According to DFT (PBE), RuCoNiPt2Al5 (Amm2) has a calculated VBM–CBM gap of 0.00 eV.
At the WC level, a (110)-oriented surface of cesium potassium selenide CsKSe (F-43m, no. 216) (d_slab = 5.7 Å) shows a calculated VBM–CBM gap of 1.75 eV.
At the HSE06@PBE level, a sheet of BiSb3Se3Te3 (Cm) (2 layers) shows a calculated VBM–CBM gap of 0.67 eV.
At the HSEsol level, a (11-20)-oriented surface of ordered HgS0.5Se0.5 (P3m1, no. 156) (d_slab = 8.7 Å) shows a calculated VBM–CBM gap of 1.57 eV.
Measurements on bulk Ag2O (Pn-3m) find a band gap of 1.2 eV (approximate value). According to r2SCAN meta-GGA, the (111) surface of cubic Ag2O (Pn-3m) (5.4 Å film) has a calculated VBM–CBM gap of 0.90 eV.
According to AM05+U, WTeCr2O12 (P4, no. 75) (remark: doubtful: the gap is so narrow that the bands may be crossed or inverted) has a calculated VBM–CBM gap of 0.10 eV.
As measured, GeSe (Pnma) has a band gap of 1.26 eV (nanostructure, 4 layers, diffuse reflectance). At the HSE06@PBE level, a 2D sheet of α-GeSe (Pnma, no. 62) (number of layers: 2) shows a calculated VBM–CBM gap of 1.50 eV.
At the DFT-LDA level, a 2D sheet of ordered WS1.5Te0.5 (Pmn21, no. 31) (number of layers: 2) shows a calculated VBM–CBM gap of 0.68 eV.
At the r2SCAN+D3(BJ) level, the lithium gold iodide LiAuI4 (P21/c, no. 14) shows a calculated VBM–CBM gap of 0.72 eV.
According to DFT-LDA, a (110)-oriented surface of ordered Sc0.5In0.5N (P4/mmm, no. 123) (d_slab = 9.2 Å) has a calculated VBM–CBM gap of 0.20 eV.
At the PBE0@PBE level, a (001)-oriented surface of HfGeO4 (I41/a, no. 88) (d_slab = 10.6 Å) shows a calculated VBM–CBM gap of 6.14 eV.
According to PBEsol0, the barium zinc molybdenum oxide Ba2ZnMoO6 (Fm-3m, no. 225) has a calculated VBM–CBM gap of 4.27 eV.
At the HSE06@PBE level, a (010)-oriented surface of barium selenide BaSe2 (C2/c, no. 15) (d_slab = 4.8 Å) shows a calculated VBM–CBM gap of 2.22 eV.
According to HSE06@PBE, a (110)-oriented surface of ordered Mg0.5Cd0.5Te (I-42d, no. 122) (d_slab = 9.1 Å) has a calculated VBM–CBM gap of 2.73 eV.
According to HSE06 hybrid DFT, a (0001)-oriented surface of W-Sn compound WSn2 (P6222, no. 180) (d_slab = 7.5 Å) has a calculated VBM–CBM gap of 0.00 eV.
According to HSE06@PBE, AlBN2 (Cm, no. 8) has a calculated VBM–CBM gap of 3.66 eV.